First-principles data

Crystal, Space group, System, lab value, Method, Remark, Result
SiGe, P63/mmc, "+2.4% uniaxial strain along [11-20], other dimensions held", "Si0.5Ge0.5 (diamond-type random alloy, Fd-3m): highest zone-centre phonon = 490 cm⁻¹ (film, 300 K, Raman scattering)", PET-OMat-S (machine-learned potential), without LO-TO splitting, highest-frequency Γ mode without LO–TO splitting 453 1/cm
orthorhombic Ca2CdGeO5, Pmm2, -, -, GGA-PBE, -, average volume per atom 20.4 Å³ per atom